LiMn2Ge [Cmcm] by GGA-PBE → largest atomic magnetic moment 2.94 μ_B, magnetisation μ0M 0.00 T, Fermi-level spin polarization magnitude 0.0 %, energy of the lowest non-ferromagnetic order relative to the ferromagnetic state -159 meV per magnetic atom
NbNi₂Si₂ [I4/mmm] by r2SCAN meta-GGA → E_f -0.6 eV per atom
NaSn₃SbTe₅ [R3m] by r²SCAN+rVV10 → volume 32 A^3/atom
YOsIrB₂ [Fdd2] by r2SCAN meta-GGA → shear modulus G 56 GPa, Young's modulus of elasticity 155 GPa
TlSO₃F [P2₁/m] by rev-vdW-DF2 → calculated density 4.96 g/cm^3, decomposition energy ΔEd (compound minus competing phases) -67 meV/atom
RbCuC₂ [P4₂/mmc] by HSE06 hybrid DFT → volume 26 A^3/atom [measured: volume = 25.13 Å³/atom (diffraction)]
Na₃BO₃ [Cmc2₁] by r2SCAN meta-GGA → E_f -2.1 eV per atom
SrAlSn [P6₃/mmc] by r2SCAN meta-GGA → calculated density 4.48 g/cm^3, atomisation energy per atom 3.41 eV per atom, electronic DOS g(EF) 0.164 per eV per atom
GdBi2O4I [P4/mmm] by r2SCAN meta-GGA → volume 19 A^3/atom [measured: volume = 18.45 Å³/atom (diffraction)]
RbV₂HSe₂ [P4/mmm] by HSE06 hybrid DFT → largest atomic magnetic moment 1.91 μ_B, magnetisation μ0M 0.00 T, energy of the lowest non-ferromagnetic order relative to the ferromagnetic state -375 meV per magnetic atom
Eu(OH)₂ [P3̄m1] by r²SCAN+rVV10 → volume 12 A^3/atom
Sc₅Ta₅Os₆Pt₂ [P4mm] by r2SCAN meta-GGA → magnetic moment 0.0 μ_B/atom
Mn₃Co₆Sn₂As [I4/mmm] by r2SCAN meta-GGA → calculated density 9.07 g/cm^3, decomposition energy ΔEd (compound minus competing phases) 11 meV/atom, atomisation energy per atom 4.11 eV per atom, electronic DOS g(EF) 0.29 per eV per atom
Ca2Pd2Bi [C2/c] by r2SCAN meta-GGA → magnetic moment 0.0 μ_B/atom
CdTa₂O₆ [Aea2] by r2SCAN meta-GGA → calculated density 8.50 g/cm^3, decomposition energy ΔEd (compound minus competing phases) 28 meV/atom, atomisation energy per atom 6.50 eV per atom
Mn₃Cr₂Si₃O₁₂ [Ia3̄d] by r²SCAN+U → shear modulus G 78.3 GPa, Young's modulus of elasticity 204 GPa
RbNa₂ScF₆ [R3c] by HSE06 hybrid DFT → theoretical electronic band gap 8.9 eV
BaLu2ZnO5 [P4mm] by r²SCANh → E_f -3.1 eV per atom
Li₂CoFeO₄ [I4̄m2] by r2SCAN meta-GGA → magnetic moment 0.0 μ_B/atom
K₃TaSe₄ [I4̄3m] by HSE06 hybrid DFT → theoretical Eg^dir 2.82 eV
SmBiTe [P4/nmm], U: 9, valence: 3 by r²SCAN+U, with Sm³⁺ and U = 9 eV → energy gap Eg including the 4f states at the r2SCAN+U level 0.00 eV
PuVO₄ [I4₁/amd] by r²SCAN+U → largest atomic magnetic moment 4.34 μ_B, magnetisation μ0M 0.00 T, energy of the lowest non-ferromagnetic order relative to the ferromagnetic state -6 meV per magnetic atom
Ho₄B₂O₉ [P1] by GGA-PBE → E_f -3.2 eV per atom
NiPt₂B₂ [P6₃/mmc] by r2SCAN meta-GGA → E_f -0.2 eV per atom
Mn₂TaN₃ [Cc] by r2SCAN meta-GGA → volume 13 A^3/atom
Ba₂Pd₄Ag₃In₃ [Cmmm] by r2SCAN meta-GGA → calculated density 8.39 g/cm^3, atomisation energy per atom 3.49 eV per atom, electronic DOS g(EF) 0.574 per eV per atom
TlBO2 [P21] by r²SCAN+rVV10 → bulk modulus K 22 GPa
MoO₃ [P1̄] by r2SCAN meta-GGA → E_f -2.0 eV per atom [measured: MoO3 (orthorhombic MoO3 type, Pnma): formation enthalpy = -180.3 kcal/mol (298 K)]
FrCaI₃ [P6₃/mmc] by HSE06 hybrid DFT → theoretical electronic band gap 4.6 eV
TaNi2 [I4/mmm] by r2SCAN meta-GGA → bulk modulus K 235 GPa
CuNiS₄ [P2₁/c] by GGA-PBE → calculated density 4.43 g/cm^3, decomposition energy ΔEd (compound minus competing phases) 44 meV/atom, atomisation energy per atom 3.60 eV per atom, electronic DOS g(EF) 0.53 per eV per atom
UNiSb2 [P4/nmm] by r2SCAN meta-GGA → E_f -0.5 eV per atom